DFT results

| Compound | Space group | System | measured | Theory | Calculated direct gap Eg,dir [eV] |
|---|---|---|---|---|---|
| orthorhombic Al3PSb2 | Imm2, orthorhombic | +4.5% biaxial strain in (001), no Poisson relaxation | - | PBEsol+D3 | 0.851 |
| orthorhombic BrF5 | Cmc21, orthorhombic | - | - | B3PW91 | 5.736 |
| LiBrF2 | R-3m | - | - | HSE06 | 2.505 |
| tetragonal Ge3Si | P-4m2, tetragonal | at a pressure of 8 GPa | - | M06-SX | 1.105 |
| trigonal CdHg3Zn2Te6 (cadmium mercury zinc telluride) | P3m1, trigonal | - | - | HSE06 | 0.693 |
| monoclinic CaZn2PBr3 | Pm, monoclinic | - | - | evGW0@r2SCAN | 3.582 |
| tetragonal Cs2InCl5 (cesium indium chloride) | I4mm, tetragonal | - | - | DD-r2SCANH | 7.166 |
| tetragonal SnC (tin carbide) | P42/mnm, tetragonal | +1% [001] uniaxial strain | - | r2SCANh | 1.730 |
| trigonal MgCdS2 (magnesium cadmium sulfide) | P3m1, trigonal | - | - | TASK | 3.623 |
| geikielite (MgTiO3) | R-3, rhombohedral | -3.6% [1-100] uniaxial strain | unstrained MgTiO3 (R-3): band gap 3.7 eV (298 K) | AM05 | 3.563 |
| hexagonal Sc2O3 (scandium oxide) | P63/mmc, hexagonal | - | Sc2O3 (Ia-3): band gap 6.0 eV (approximate) | DD-PBE0 | 5.505 |
| trigonal Mg2SeTe | P3m1, trigonal | (0001)-plane biaxial strain: -0.5% | - | QSGW | 3.714 |
| orthorhombic LiBaN (lithium barium nitride) | Pnma, orthorhombic | - | - | TASK | 1.786 |
| rhombohedral SnCdHg3S5 (tin cadmium mercury sulfide) | R3m, rhombohedral | - | - | HSE06 | 1.001 |
| monoclinic CaP4 (calcium phosphide) | P21/c, monoclinic | - | - | HSE06 | 1.736 |
| chalcopyrite-type CuPN2 | - | -2.4% biaxial strain in (110), no Poisson relaxation | - | HSE06 | 3.605 |
| orthorhombic Ag2Se (silver selenide) | Cmcm, orthorhombic | same cell size and shape as Ag2S | unstrained Ag2Se (P212121): band gap 0.07 eV (approximate) | evGW0@r2SCAN | 1.430 |
| cubic CsRbO (cesium rubidium oxide) | F-43m, cubic | - | - | RS-DDH | 4.146 |
| BaPbW2O8 | I-4m2 | - | - | r2SCAN+rVV10 | 4.957 |
| AgAlS2 | P-4m2 | at 1.5 GPa | AgAlS2 (I-42d) at ambient pressure: band gap 3.13 eV (single crystal, room-temperature gap) | HSE06 | 2.765 |
| rhombohedral AcGaF6 (actinium gallium fluoride) | R-3m, rhombohedral | at a pressure of 16 GPa | - | TASK | 9.893 |
| monoclinic MgLa2SiO6 | C2/m, monoclinic | same cell size and shape as MgLa2TiO6 | - | rVV10 | 3.953 |
| trigonal Li2SnF6 (lithium tin fluoride) | P-31m, trigonal | - | - | DD-RSH-CAM | 12.39 |
| orthorhombic LuGaTe3 (lutetium gallium telluride) | Cmc21, orthorhombic | - | - | BEEF-vdW | 0.475 |